## potassium lead chloride (Cmmm)
r2SCAN+rVV10 results
volume per atom: 32.3 Å³/atom
expt.: KPb2Cl5 (P21/c): volume 27.44 Å³/atom (diffraction)